orthorhombic perovskite SrZrO3 in Pnma by r2SCAN => volume 13.9 Å^3/atom; vs experimental value: volume = 13.79 Å³/atom (diffraction)
HfIr5Al4 in P4/mmm by HSE06 => volume 14.1 Å^3/atom